crystal	symmetry	system	theory	remark	result	experiment
Br4CuNa3	P-43m	-	GGA-PBE	-	static dielectric constant κ 4.8	-
MoRu3	Pm-3m	-	GGA-PBE	-	C44 219.0 GPa; polycrystalline Poisson's ratio ν (Hill average) 0.275; polycrystalline longitudinal elastic wave velocity v_l 6.684 km s⁻¹; speed of sound (shear waves, polycrystal) 3.725 km s⁻¹; Θ_D (elastic) 508.5 K	-
O4SiTi	Cmmm	-	r2SCAN+D3(BJ)	-	direction-averaged hole mass m_h (harmonic mean) 1.733 mₑ; polycrystalline shear modulus in the Voigt-Reuss-Hill approximation 162.4 GPa; VRH Young's modulus 407.1 GPa	-
Pt3Sc2Si2	Pbam	+0.75% biaxial strain in the (010) plane	PET-OMAD-S (machine-learned potential)	-	E_strained − E_unstrained 1.838 meV/atom; direction-averaged in-plane stress σ_ip (positive for tension) 2.433 GPa	-
m-O2Zr	-	-4.5% biaxial strain in the (001) plane	vdW-DF-cx	-	theoretical energy band gap 3.90 eV	unstrained O2Zr (P21/c): band gap = 5.5 eV
CdHgS2	Ima2	-	AM05	-	formation energy from the elements -0.53 eV/atom	-
PtNiSi4	R-3m	-	GGA-PBEsol	-	cell volume per atom 14.6 Å^3/atom	-
C5MoNb2Ta2	R-3m	+2% biaxial strain in the (0001) plane	GGA-PBE	-	unit-cell edge length a 3.215 Å; cell parameter along the c axis 38.03 Å; theoretical density 10.30 g/cc; mean nearest-neighbor separation 2.242 Å; shortest Mo–neighbor distance in the first coordination shell 2.222 Å; longest Mo–X distance (X = first-shell neighbor) 2.222 Å	-
MoReSe4	-	isolated sheet	GGA-PBE	-	workfunction 4.30 eV	-
antiperovskite AuORb3	Pm-3m	-	SCAN	-	polycrystalline Poisson's ratio ν (Hill average) 0.265; polycrystalline longitudinal elastic wave velocity v_l 2.655 km s⁻¹; speed of sound (shear waves, polycrystal) 1.500 km s⁻¹; Θ_D (elastic) 154.6 K	-
Al5Ni	C2/m	+3% biaxial strain in the (001) plane	EAM (force field)	-	E_strained − E_unstrained 12.25 meV/atom; direction-averaged in-plane stress σ_ip (positive for tension) 4.263 GPa	-
Au3RbS2	C2/m	-2.25% uniaxial strain along [010], other dimensions held	GGA-PBE	-	E_strained − E_unstrained 7.323 meV/atom; uniaxial normal stress (compression negative) -3.477 GPa	-
Co2IN	P-4m2	-	revPBE	-	electronic density of states near the Fermi level (within about 0.2 eV) 1.070 states/eV per atom; mean Fermi velocity ⟨v_F⟩ 1.983 10⁵ m/s	-
AlAsInSb	Pmm2	-	GGA-PBE	-	polycrystalline shear modulus in the Voigt-Reuss-Hill approximation 27.01 GPa; VRH Young's modulus 68.37 GPa	-
TiSiC2	P3m1	+0.8% biaxial strain in the (0001) plane	GGA-PBEsol	-	cell volume per atom 11.7 Å^3/atom	-
Al4Cu2NiPt	Pmmm	-	GGA-PBEsol	doubtful: it includes the strain energy of another functional's geometry	formation energy from the elements -0.52 eV/atom	-
CdHgZnTe3	P3m1	-	GGA-PBE	-	C44 12.83 GPa; polycrystalline Poisson's ratio ν (Hill average) 0.325; polycrystalline longitudinal elastic wave velocity v_l 3.004 km s⁻¹; speed of sound (shear waves, polycrystal) 1.529 km s⁻¹; Θ_D (elastic) 157.2 K	-
InN	-	+1.5% shear strain between [11-20] and [0001]	r2SCAN+D3(BJ)	-	minimum optical phonon frequency ω_min at the Γ point (imaginary modes negative) 86.36 cm-1	-
LaBi2FeO6	R3	-	GGA-PBEsol	-	maximum spin magnetic moment on a single atom 3.923 Bohr magnetons	-
Al4Ni	C2/m	at 10 GPa	GGA-PBE	-	electronic density of states near the Fermi level (within about 0.2 eV) 0.350 states/eV per atom	-
L10 NiFe	P4/mmm	+0.5% biaxial strain in the (001) plane	GGA-PBE	-	unit-cell edge length a 2.527 Å; cell parameter along the c axis 3.559 Å; theoretical density 8.369 g/cc; mean nearest-neighbor separation 2.522 Å; shortest Ni–neighbor distance in the first coordination shell 2.522 Å; longest Ni–X distance (X = first-shell neighbor) 2.527 Å	unstrained NiFe (P4/mmm): a = 2.533, c = 3.582 Å (diffraction); unstrained NiFe (tetrataenite, P4/mmm): density = 8.275 g/cm³ (calculated from cell)
GeS2Sn	-	isolated sheet, on the lattice of SnGeSe2	MS2	-	EA 3.77 eV	-
hexagonal CdS	-	+1.6% biaxial strain in the (0001) plane	GW (G0W0@PBE)	-	theoretical energy band gap 1.82 eV	unstrained CdS (greenockite, P63mc): band gap = 2.4 eV
CdMn	Pm-3m	-	DFT-LDA	-	cell volume per atom 15.5 Å^3/atom	-
Mo2STe3	P3m1	-	GLLB-SC	-	theoretical minimum vertical band gap 0.645 eV	-
O6Sn2SrZn	R3	-	GGA-PBEsol	-	C33 145.1 GPa; C44 29.08 GPa; polycrystalline Poisson's ratio ν (Hill average) 0.338; polycrystalline longitudinal elastic wave velocity v_l 5.354 km s⁻¹; speed of sound (shear waves, polycrystal) 2.647 km s⁻¹; Θ_D (elastic) 378.0 K	-
Hf3S4Se2	P-3m1	+1% biaxial strain in the (0001) plane	HSE06 hybrid DFT	-	theoretical energy band gap 0.97 eV	-
AlGaNSb	Pmc21	-	MACE-MPA-0 (machine-learned potential)	doubtful: it relaxed to a cell whose proportions differ from the given one's by over 8%	bulk elastic modulus 80 GPa	-
MoTe2	-	isolated sheet, -1% biaxial strain in its plane	CHGNet 0.3.0 (machine-learned potential)	-	E_strained − E_unstrained 1.987 meV/atom; mean normal membrane stress (tension positive) -0.831 N/m	-
GeSe4Sn	-	isolated sheet, +0.8% biaxial strain in its plane	GGA-PBE	-	EA 5.59 eV	-
Cd3Se4Zn	Pmc21	-	GGA-PBEsol	-	ΔE relative to the P21 configuration -1.105 meV/atom	-
BrGeI	P3m1	-	PBE0@PBE	-	theoretical energy band gap 3.51 eV	-